Calculated properties

Calculations on beta-NaFeO2-type LiInSe2 (-2% biaxial strain in the (010) plane) with HSE06@PBE yield a calculated band gap of 2.56 eV. Experimentally, unstrained LiInSe2 (orthorhombic, Pna21) has a band gap of 2.86 eV (direct).
With revPBE+D3, we obtain for hexagonal Rb3Sb (P6_3/mmc) (-3% uniaxial strain along [1-100]) a calculated band gap of 0.22 eV. When unstrained Rb3Sb (β, Fm-3m) is measured, the band gap is 1.0 eV.
With DFT (LDA), we obtain for TaAl5 (R-3c) (+2.25% uniaxial strain along [0001]) a calculated band gap of 0.00 eV.
With LDA (VWN), we obtain for spinel CdCr2S4 (Fd-3m) (remark: doubtful: the gap is so narrow that the bands may be crossed or inverted) a calculated band gap of 0.11 eV. Experimentally, it has an optical gap of 1.6 eV (spinel, 300 K, approximate).
With GLLB-SC, we obtain for NaLiTaNbO6 (R3) (+1% uniaxial strain along [1-100]) a calculated band gap of 5.55 eV.
Calculations on Ge2STe (Cm) with WC yield a calculated band gap of 0.44 eV.
Calculations on WN (P6_3mc) (+2% uniaxial strain along [0001], other dimensions held) with DFT-PBEsol yield a calculated band gap of 0.00 eV.
Calculations on HfTiTa2Si8 (Pm) (-3.6% biaxial strain in the (001) plane) with LAK yield a calculated band gap of 0.00 eV.
With DFT-PBE, we obtain for hexagonal NiSe a calculated band gap of 0.00 eV.
With PBE+U, we obtain for Li8TiO6 (R-3) a calculated band gap of 3.62 eV.
With HSE06@PBE, we obtain for perovskite BaZrS3 (Pnma) (+3% biaxial strain in the (100) plane) a calculated band gap of 1.71 eV. Experimentally, unstrained BaZrS3 (Pnma) has a band gap of 1.78 eV (powder, diffuse reflectance).
Calculations on Mg2ZnO3 (Immm) with GW (G0W0@PBE) yield a calculated band gap of 4.96 eV.